DFT results

Q: What does GGA-PBEsol give for Sr2CdO2ClBr (I4mm) (at the lattice parameters of Sr2ZnO2ClBr) (remark: without LO-TO splitting)?
A: The highest Γ-point phonon frequency is 747 1/cm.

Q: What does r2SCAN+D3(BJ)-ATM give for Al4CO4 (Cmc21) (+2% uniaxial strain along [010], other dimensions held)?
A: The strain energy is 2.744 meV atom⁻¹ and the uniaxial tensile stress (negative in compression) is 3.552 GPa.

Q: What does MACE-MPA-0 (machine-learned potential) give for Ga2SeTe2 (Imm2)?
A: The minimum optical phonon frequency ω_min at the Γ point (imaginary modes negative) is 40.68 1/cm.

Task: estimate the HSE result for RbIF (I4/mmm).
Answer: average volume per atom 31.3 Å^3/atom

Q: What does DFT-LDA give for ordered Cs0.2Rb0.8I (Immm)?
A: The electron effective mass is 0.31 mₑ.

Task: estimate the r²SCAN result for ordered Ta0.5Nb0.5Co3Al2 (I4/mmm) (-0.75% (001) biaxial strain).
Answer: relative change in the (001) interplanar spacing 0.602 %

Task: estimate the rVV10 result for ordered GaTe0.75Se0.25 (P3m1).
Answer: minimum optical phonon frequency ω_min at the Γ point (imaginary modes negative) 16.84 1/cm

Q: What does GGA-PBEsol give for V4C3 (Cmmm) (remark: without LO-TO splitting)?
A: The highest Γ-point phonon frequency is 769 1/cm.

Task: estimate the GGA-PBEsol result for ordered Sn0.5Ge0.5O2 (Pmmm).
Answer: minimum optical phonon frequency ω_min at the Γ point (imaginary modes negative) 87.84 1/cm

Task: estimate the r²SCAN result for AuGaSe2 (P4_2/m).
Answer: electron effective mass 0.76 mₑ

Q: What does PET-OMAD-S (machine-learned potential) give for ordered PtS0.5Se0.5 (P-4m2)?
A: The minimum optical phonon frequency ω_min at the Γ point (imaginary modes negative) is 97.72 1/cm.

Q: What does PET-OMat-S+D3(BJ) (machine-learned potential) give for Li2ThSnSe4 (P2/m) (-2% (001) biaxial strain)?
A: The average volume per atom is 23.1 Å^3/atom.

Task: estimate the HSE result for Ca2PtGaO6 (R-3) (pressurized to 8 GPa).
Answer: electronic density of states near the Fermi level (within about 0.2 eV) 0.269 states/eV per atom

Task: estimate the GGA-PBEsol result for Ti2MoPd (Fm-3m) (remark: without LO-TO splitting).
Answer: highest Γ-point phonon frequency 261 1/cm

Q: What does GGA-PBEsol give for TiAl2 (P6/mmm)?
A: The ΔEf is -0.31 eV per atom.

When unstrained NbB (Cmcm) is measured, the volume is 11.39 Å³/atom (diffraction).
Task: estimate the r2SCAN+D3(BJ) result for CrB-type niobium monoboride (+1.6% (001) biaxial strain).
Answer: average volume per atom 11.5 Å^3/atom